Q: What does r²SCAN+U give for Cr2P2O7 (C2/m)?
A: The mean atomic volume is 11.7 A^3/atom.
When Cr2P2O7 (C2/c) is measured, the volume is 11.83 Å³/atom (140 K, diffraction).

Q: What does r²SCAN+rVV10 give for CsRbKSb (P-3m1)?
A: The mean atomic volume is 47.4 A^3/atom.

Task: estimate the r²SCAN+rVV10 result for SrSn2Te3 (No. 71).
Answer: mean atomic volume 33.8 A^3/atom

Q: What does DFT (r2SCAN) give for AgCuIn10S16 (No. 115)?
A: The mean atomic volume is 22.5 A^3/atom.

Task: estimate the DFT (r2SCAN) result for HfOs2 (No. 194).
Answer: mean atomic volume 16.5 A^3/atom

Task: estimate the r²SCAN+rVV10 result for Ba6BiSb2Br3 (No. 12).
Answer: mean atomic volume 41.8 A^3/atom

Q: What does r²SCAN+rVV10 give for Rb3ThNp3Se8 (C2/m)?
A: The mean atomic volume is 34.6 A^3/atom.

Q: What does DFT (r2SCAN) give for ScNiRhSn (No. 216)?
A: The mean atomic volume is 15.8 A^3/atom.

Task: estimate the DFT (r2SCAN) result for GdPb3 (No. 221).
Answer: mean atomic volume 28.8 A^3/atom
In experiments on it, the volume is 28.13 Å³/atom (diffraction).

Task: estimate the r²SCAN+rVV10 result for Nb2WSeS5 (No. 8).
Answer: mean atomic volume 19.5 A^3/atom

Task: estimate the DFT (r2SCAN) result for Sc6PdTe2 (No. 189).
Answer: mean atomic volume 22.2 A^3/atom

Q: What does DFT (r2SCAN) give for AgAu7Zn2 (I4/mmm)?
A: The mean atomic volume is 18.1 A^3/atom.

Q: What does DFT (r2SCAN) give for SrY2S3 (No. 71)?
A: The mean atomic volume is 22.8 A^3/atom.

Q: What does DFT (r2SCAN) give for MgGaAs (No. 5)?
A: The mean atomic volume is 22.4 A^3/atom.

Task: estimate the r²SCAN+rVV10 result for C6H16Cl4N2Pb (No. 14).
Answer: mean atomic volume 11.7 A^3/atom
Measurements on C6H16Cl4N2Pb (P21/c) find a volume of 12.00 Å³/atom (173 K, diffraction).

Task: estimate the r²SCAN+U result for MgZn4Co6O16 (Cm).
Answer: mean atomic volume 9.8 A^3/atom

Q: What does DFT (r2SCAN) give for YRuGa (No. 62)?
A: The mean atomic volume is 18.9 A^3/atom.

Q: What does r²SCAN+rVV10 give for WOI2Br2 (No. 12)?
A: The mean atomic volume is 28.3 A^3/atom.

Task: estimate the DFT (r2SCAN) result for EuCrO4(OH) (No. 14).
Answer: mean atomic volume 12.5 A^3/atom

Q: What does DFT (r2SCAN) give for ZrW6Mo5 (No. 71)?
A: The mean atomic volume is 16.1 A^3/atom.

Task: estimate the r²SCAN+rVV10 result for Si3CCl7 (No. 15).
Answer: mean atomic volume 24.5 A^3/atom

Task: estimate the r²SCAN+rVV10 result for NaMgAsTe3 (No. 11).
Answer: mean atomic volume 30.0 A^3/atom

Q: What does DFT (r2SCAN) give for Sr5RhAu2 (No. 15)?
A: The mean atomic volume is 34.0 A^3/atom.

Task: estimate the DFT (r2SCAN) result for Li3PtO4 (No. 13).
Answer: mean atomic volume 9.0 A^3/atom

Q: What does r²SCAN+rVV10 give for Hg3SiSe2F6 (No. 164)?
A: The mean atomic volume is 17.6 A^3/atom.

Task: estimate the DFT (r2SCAN) result for NbMnSi (No. 189).
Answer: mean atomic volume 14.4 A^3/atom
Experiment gives NbMnSi (P-62m) a volume of 14.07 Å³/atom (diffraction).

Q: What does DFT (r2SCAN) give for La2CoIr3P4 (P-4m2)?
A: The mean atomic volume is 16.8 A^3/atom.

Q: What does DFT (r2SCAN) give for BaPd5Ga2 (Immm)?
A: The mean atomic volume is 18.5 A^3/atom.

Task: estimate the r²SCAN+rVV10 result for K2CeSe3 (No. 12).
Answer: mean atomic volume 30.9 A^3/atom

Q: What does r²SCAN+rVV10 give for La6Sb2As3Te (No. 12)?
A: The mean atomic volume is 31.8 A^3/atom.

Task: estimate the DFT (r2SCAN) result for Rh2FeSn (No. 139).
Answer: mean atomic volume 14.9 A^3/atom

Q: What does r²SCAN+rVV10 give for NaTlInCl3 (P21/m)?
A: The mean atomic volume is 27.2 A^3/atom.